Calculations on cadmium metastannate (space group C2/m) with MACE-MPA-0 (machine-learned potential) (remark: without LO-TO splitting) yield a maximum zone-center phonon frequency (no LO-TO splitting) of 670 1/cm. Calculations on InGaMgO4 (space group R3m) with PBE yield a lowest ω_opt(Γ) (< 0 if imaginary) of 96.50 1/cm, an ε∞ (isotropic average) of 4.050, an isotropically averaged refractive index n(λ → ∞) of 2.013 and a double refraction (ne − no) of -0.051. With PBEsol, we obtain for ordered Hf0.25Zr0.75O2 (space group P-42m) (biaxially strained by +1% in the (001) plane) a static relative permittivity of 78.1. Calculations on ordered Mg0.5Cd0.5Se (space group P3m1) with PBEsol yield a cell volume per atom of 27.2 Å³ per atom. With PBEsol, we obtain for NaCl-type sodium iodide (biaxially strained by +1.2% in the (001) plane) (remark: without LO-TO splitting) a maximum zone-center phonon frequency (no LO-TO splitting) of 126 1/cm. As measured, NaI (Fm-3m) has a highest zone-centre phonon of 115 cm⁻¹ (film, far-infrared transmission). Calculations on a sheet of Cd2SSe with WC yield a calculated electronic band gap of 0.19 eV. With PBE, we obtain for CdZn2O3 (space group Imm2) (biaxially strained by +0.75% in the (100) plane) a strain energy Es of 0.789 meV atom⁻¹ and a half-trace of the in-plane stress tensor (compression negative) of 1.348 GPa. Calculations on ordered Si0.5Ge0.5 (space group P63/mmc) with GFN1-xTB (tight binding) yield an incompressibility of 105 GPa. With vdW-DF-cx, we obtain for Sn3PO4F3 (space group R3) a calculated minimum vertical band gap of 3.480 eV. Experiment gives it a band gap of 4.31 eV (powder, 295 K, diffuse reflectance). With PET-OMAD-S (machine-learned potential), we obtain for CaPbTi2O6 (space group P4mm) (uniaxially strained by +2.4% along [110]) a cell volume per atom of 12.1 Å³ per atom. With GFN1-xTB (tight binding), we obtain for Ga2AlP3 (space group P63mc) a cell volume per atom of 22.1 Å³ per atom. With PBE, we obtain for NiZnO2 (space group Cm) a DOS near EF (about ±0.4 eV) of 0.506 states/eV per atom and a maximum local spin moment of 1.292 Bohr magnetons. With HSE06@PBE, we obtain for ordered NaTa0.5Nb0.5O3 (space group R3) (at p = 4 GPa) a calculated electronic band gap of 4.77 eV. With SevenNet-l3i5 (machine-learned potential), we obtain for Nb2TaGeO8 (space group Pmm2) (remark: doubtful: it relaxed to a cell whose proportions differ from the given one's by over 8%) a cell volume per atom of 11.4 Å³ per atom. With PBE+U, we obtain for NaSr3VO6 (space group R-3c) a maximum local spin moment of 0.000 Bohr magnetons. With PBEsol, we obtain for CoMoGe2 (space group P21) a calculated electronic band gap of 0.00 eV.